SnBa$_{6}$O$_{8}$ (space group Fm$\bar{3}$m, cubic), +1.5% (001) biaxial strain by r²SCAN => V/N 21 Å³ per atom
IrCsF$_{6}$ (space group R$\bar{3}$m, rhombohedral), [0001] axis strained uniaxially by +1.5% by PBEsol => magnetic moment 0.2 μB/atom
PbH$_{3}$BrClF (space group Pnma, orthorhombic), under 2 GPa pressure by DD-RSH-CAM => calculated minimum direct energy gap 5.237 eV
C$_{4}$H$_{9}$NO$_{4}$Se (space group Pc, monoclinic), +1.6% (001) biaxial strain, out-of-plane dimension fixed by DD-r2SCANH => calculated bandgap 7.3 eV
AgPd$_{2}$Mo (space group P4/mmm, tetragonal), under 16 GPa pressure by PBEsol => magnetic moment 0.7 μB/atom
C$_{4}$H$_{4}$GaI$_{3}$N$_{2}$ (space group P$\bar{1}$, triclinic), under 6 GPa pressure by rVV10 => wavenumber of the lowest-lying optical phonon at the Brillouin zone centre (negative if imaginary) 35.50 1/cm
Nb2TaMo (space group Fm-3m), on the lattice of Nb2WMo by HSE06 => calculated bandgap 0.0 eV
carbon dioxide (space group Pnma, orthorhombic), under 0.5 GPa pressure by r2SCAN+D3(BJ) => V/N 13 Å³ per atom; vs experiment: CO2 (Pa-3) at ambient pressure: volume 14.82 Å³/atom (150 K, diffraction)
Ag$_{5}$Co$_{6}$Nb (space group Cmmm, orthorhombic) by HISS => magnetic moment 0.8 μB/atom
GaHf$_{3}$C$_{2}$ (space group P6$_{3}$/mmc, hexagonal) by BEEF-vdW => DOS within ~0.4 eV of E$_{F}$ 0.246 states/eV per atom
Mn$_{3}$Se$_{4}$ (space group P6$_{3}$/m, hexagonal), ferromagnetic order by r²SCAN => DOS within ~0.4 eV of E$_{F}$ 0.438 states/eV per atom, spin polarization P close to the Fermi level 98.59 %, largest atomic spin magnetic moment 4.183 μ_B
GaAl$_{3}$Hg$_{2}$Te$_{8}$ (space group C2, monoclinic) by r²SCAN => V/N 33 Å³ per atom